Calculated properties

Within PBE+U, FeTbO3 in Pnma is found to have a static dielectric constant of 29. In experiments on FeTbO3 (Pnma), the static permittivity is 21.7 (orthorhombic perovskite, single crystal, along c, 300 K, infrared reflectivity fit).
dolomite CaMgC2O6 in R-3 was studied in r²SCAN, where its static dielectric constant equals 7. As measured, it has a static permittivity of 6.8 (dolomite, at GHz frequency).
Within PBE0, scheelite GdLiF4 is found to have a static dielectric constant of 8.
c-BAs was studied in B3LYP, where its static dielectric constant equals 9.
Within LDA, double perovskite TaYSr2O6 is found to have a static dielectric constant of 26. In experiments on Sr(Y0.5Ta0.5)O3 (alloy, perovskite), the static permittivity is 28 (ceramic, microwave frequency).
Cu3CdTi4O12 in Im-3 was studied in revPBE+D3, where its static dielectric constant equals 224.
Within r2SCAN+D3, cubic BaZrO3 in Pm-3m is found to have a static dielectric constant of 51. As measured, it has a static permittivity of 43 (perovskite, 298 K).
Within PBE+U, α-Mo3Bi2O12 is found to have a static dielectric constant of 26. Experiment gives it a static permittivity of 19 (ceramic, at microwave frequency).
Within r2SCAN+rVV10, with HSE06's ε∞, thortveitite-type Mn2P2O7 is found to have a static dielectric constant of 9. Experimentally, it has a static permittivity of 7.34 (powder, microwave dielectric measurement).
TlCl in Pm-3m was studied in r²SCAN, where its static dielectric constant equals 61. Experiment gives TlCl (Pm-3m) a static permittivity of 31.9 (cubic, at 2 MHz).
CsCl-type CsBr was studied in LDA, where its static dielectric constant equals 7. Measurements on it find a static permittivity of 6.51 (298 K, at 2 MHz).
ferroelectric NbLiO3 in R3c was studied in revPBE+D3, where its static dielectric constant equals 35. When it is measured, the static permittivity is 28 (single crystal, along polar axis).